Crystal; Space group; System; expt.; Method; Remark; Result
GeSi₂C₃; P6₃mc; -; -; PET-MAD-S 1.6 (machine-learned potential); -; atomic volume 11 Å^3/atom
alpha-MoSi₂; -; -; highest zone-centre phonon = 440 cm⁻¹ (Raman scattering); DFT (PBE); without LO-TO splitting; top zone-centre optical mode 422 cm^-1
Hf₄Si₃Ge; Cmmm; using the Ti₄Si₃Ge cell parameters; -; DFT (LDA); -; "average nearest-neighbour interatomic distance 2.592 Å; average of the 12 shortest interatomic distances from the Hf site 2.726 Å"
GeSi₄C₄Sn; Imm2; (001) in-plane biaxial strain of +2%; -; DFT (PBE); -; "a 3.191 Å; unit-cell parameter b 18.37 Å; cell length c 4.585 Å; ρ_calc 4.345 g cm⁻³; average nearest-neighbour interatomic distance 2.009 Å; minimum first-shell coordination distance d_min of Si 1.888 Å"
MoCrB₈; C2/m; -; -; PET-OMat-S (machine-learned potential); -; lowest zone-center optical phonon frequency (negative if imaginary) 228.2 cm^-1
Zn₃Hg₂SeTe₄; Imm2; -; -; DFT (PBEsol); doubtful: the gap is so narrow that the bands may be crossed or inverted; calculated energy gap 0.1 eV
GaMn₃N; Pm3̄m; -; volume = 11.85 Å³/atom (diffraction); DFT (PBEsol); -; atomic volume 10 Å^3/atom
L10 NiCu; P4/mmm; -; -; DFT (LDA); -; average band velocity magnitude at E_F 3.082 10⁵ m/s
Co₃Ir; Cmmm; -; -; DFT (PBEsol); -; "DOS near E_F (about ±0.2 eV) 1.375 states/eV per atom; average band velocity magnitude at E_F 3.041 10⁵ m/s; spin polarization around the Fermi energy -28.99 %; largest single-site spin moment (m_max) 1.791 μB"
ZrS2; -; sheet; -; optB88-vdW; -; ionisation energy 6.8 eV
HfNb2TiC4; C2/m; -; -; MACE-MPA-0 (machine-learned potential); -; "shear modulus (VRH average) 189.9 GPa; Hill Young's modulus E_H 467.9 GPa"
Ni₂Pt₂GeSi₃; Pm; (100) in-plane biaxial strain of -0.8%; -; DFT (PBE); -; "a 5.426 Å; unit-cell parameter b 3.503 Å; cell length c 5.932 Å; ρ_calc 9.783 g cm⁻³; average nearest-neighbour interatomic distance 2.366 Å; minimum first-shell coordination distance d_min of Ni 2.302 Å"